Computed values

cubic AlAs [Pa-3, No. 205] | GFN1-xTB (tight binding) | shear modulus (Hill average): 35.55 GPa | Young's modulus (Hill average): 90.64 GPa | elastic constant C11: 115.5 GPa | elastic constant C12: 42.86 GPa | elastic constant C44: 35.05 GPa | Poisson's ratio (Hill average): 0.275; vs experiment: AlAs (F-43m): shear modulus 44 GPa, Young's modulus 116 GPa, Poisson's ratio 0.27
zinc-blende SiGe [F-43m] | GFN1-xTB (tight binding) | volume: 23 Å³/atom
hexagonal ordered In0.5Ga0.5S [P-6m2, No. 187], -2.25% uniaxial strain along [1-100] | PBE+D3(BJ) | mean electron effective mass: 0.17 m_e
2H-SnS2, -2.4% biaxial strain in the (0001) plane | GW (G₀W₀@PBE) | computed smallest direct gap: 2.739 eV; vs experiment: unstrained SnS2 (P-3m1): smallest direct gap 2.88 eV (optical measurement)
calcite-type VBO3, +1% biaxial strain in the (0001) plane, other dimensions held | MACE-MPA-0 (machine-learned potential) | energy relative to the unstrained cell: 2.977 meV/atom | mean in-plane stress, positive in tension: 4.953 GPa
rhombohedral ZnSiN2 [R3m, No. 160] | PBE | computed smallest direct gap: 0.815 eV
SnO, atomically thin sheet, -3% uniaxial strain along a shortest lattice vector | r²SCAN | mean distance to the nearest neighbour: 2.209 Å | height between the outermost atoms: 2.352 Å | shortest distance from O to its first shell of neighbours: 2.209 Å | longest distance from O to its first shell of neighbours: 2.243 Å | transverse strain in the plane: 2.960 %
TaNbCo4 [P-3m1] | WC | net magnetic moment: 0.3 μB/atom